Crystal & Space group & System & Theory & Remark & Result & experiment \\
\hline
InVI$_3$ & P6$_3$/mmc & - & r2SCAN+rVV10 & - & enthalpy of formation -0.64 eV per atom & - \\
La$_3$AgSb$_2$Te$_2$ & I2$_1$2$_1$2$_1$ & - & r2SCAN+rVV10 & - & atomic volume 30.5 Å^3/atom & - \\
Cd$_4$BeS$_5$ & I-4 & - & r²SCAN & - & net magnetic moment μ 0.00 Bohr magnetons per atom & - \\
Mn$_2$Rh$_2$Sb & P4/nmm & - & r²SCAN & - & bulk modulus B 120 GPa & - \\
BaHf$_{20}$Se$_{12}$ & P2/m & - & r²SCAN & - & surface energy γ of the lowest-energy face in its most stable termination 0.47 J/m2 & - \\
Ra$_2$InSb$_2$F & P2$_1$2$_1$2$_1$ & - & HSE & - & calculated E$_{gap}$ 1.47 eV & - \\
BaSr3N2Br2 & R-3m & - & r²SCAN & - & net magnetic moment μ 0.00 Bohr magnetons per atom & - \\
Nb$_3$Co$_2$Au$_3$ & P4/mmm & - & r²SCAN & - & bulk modulus B 170 GPa & - \\
triclinic La16TbIr15O48 & P1 & (1 0 0) face & r²SCAN & may be polar & surface energy 1.39 J/m2 & - \\
(010) monoclinic strontium orthosilicate surface & - & - & r²SCAN & - & surface energy 0.95 J/m2 & - \\
BaMg$_2$Bi$_2$ & P-3m1 & - & r²SCAN & - & enthalpy of formation -0.80 eV per atom & - \\
Ca$_3$Pt$_2$ & P4/mbm & - & GGA-PBEsol & - & enthalpy of formation -0.76 eV per atom & - \\
W$_2$NiRh$_2$Ir$_3$ & Amm2 & - & r²SCAN & - & net magnetic moment μ 0.00 Bohr magnetons per atom & - \\
Y$_4$Ga$_2$O$_9$ & P2$_1$/c & - & r²SCAN & - & net magnetic moment μ 0.00 Bohr magnetons per atom & - \\
(10-10) NiSn surface & P6$_3$/mmc & - & RPBE & - & energy of hydrogen adsorption with the revised Perdew–Burke–Ernzerhof (RPBE) functional -0.36 eV; CO adsorption energy (RPBE) -1.10 eV; H adsorption energy minus CO adsorption energy (RPBE) 0.74 eV & - \\
barium superoxide & I4$_1$/amd & - & r²SCAN & - & ρ$_{calc}$ 1.67 g/cm^3; energy relative to competing phases 142 meV/atom; atomization energy per atom 3.80 eV per atom & - \\
calcium magnesium orthosilicate olivine & - & - & an estimate of Ce³⁺'s light (r2SCAN+U ΔSCF and a learned potential's force constants, scaled to measurement) & - & estimated E$_{em}$ (Ce³⁺, 5d→4f) 3.10 eV & - \\
(0001) HgGa$_2$Se$_2$ surface & R-3m & - & r2SCAN+rVV10 & - & surface energy 0.16 J/m2 & - \\
(2-1-12) Ca$_2$Hf$_7$O$_{16}$ surface & P-31c & - & r²SCAN & - & VBM depth below vacuum 6.74 eV & - \\
(111) ScNbN surface & P4/nmm & - & r²SCAN & - & surface energy 1.72 J/m2 & - \\
Pt4Ga2AlGe & Pmn21 & (001) surface, slab: large & the study of adsorption in BEEF-vdW (on RPBE's structures) & - & BEEF-vdW ensemble standard deviation of the CO adsorption energy 0.26 eV & - \\
BiGeBO$_5$ & P3$_1$ & - & DD-RSH-CAM with spin-orbit coupling & - & calculated E$_{gap}$ 5.12 eV & - \\
(22-3) Ta$_7$Ni$_{18}$Pd$_3$ surface & C2/m & - & RPBE & - & energy of oxygen adsorption with the revised Perdew–Burke–Ernzerhof (RPBE) functional -1.14 eV; energy of carbon adsorption with the revised Perdew–Burke–Ernzerhof (RPBE) functional 2.04 eV; carbon adsorption energy minus oxygen adsorption energy calculated with the RPBE functional 3.17 eV & - \\
KTlLa$_4$O$_4$Te$_3$ & Cmmm & - & r²SCAN & - & net magnetic moment μ 0.00 Bohr magnetons per atom & - \\
iron metagermanate & C2/m & - & r²SCAN & - & atomic volume 11.2 Å^3/atom & FeGeO3 (C2/c): volume = 11.36 Å³/atom (diffraction) \\
trigonal Cs2PrTe2Br & P-3m1 & - & r2SCAN+rVV10 & - & ρ$_{calc}$ 4.77 g/cm^3; energy relative to competing phases 23 meV/atom & - \\
Na6CrO4(O2)2 & P31m & - & r²SCAN & - & ρ$_{calc}$ 2.77 g/cm^3; energy relative to competing phases 34 meV/atom; atomization energy per atom 3.75 eV per atom & - \\
(10-12) BaMg$_3$Sb$_3$ surface & P6$_3$/mmc & - & r²SCAN & - & surface energy 0.31 J/m2 & - \\
Zn$_{35}$PtTe$_{36}$ & Pmm2 & - & r2SCAN+rVV10 & - & calculated E$_{gap}$ 0.00 eV & - \\
Pt$_2$ThO$_6$ & P-31m & - & r²SCAN & - & modulus of rigidity (G) 57 GPa; Young modulus 155 GPa & - \\
RhIn$_{31}$Sb$_{32}$ & Cm & - & r2SCAN+rVV10 & - & atomic volume 34.4 Å^3/atom & - \\
ZrSF2 & Pmma & (101) surface & r²SCAN & - & VBM depth below vacuum 6.51 eV & - \\